Simulation summary

| crystal | space group | experimental value | theory | computed energy band gap [eV] |
|---|---|---|---|---|
| argutite (GeO2) | - | band gap = 4.68 eV (rutile, 10 K, optical absorption) | HSE06 hybrid DFT | 3.82 |
| WIr2Ni | I4/mmm | - | HSE06 hybrid DFT | 0.00 |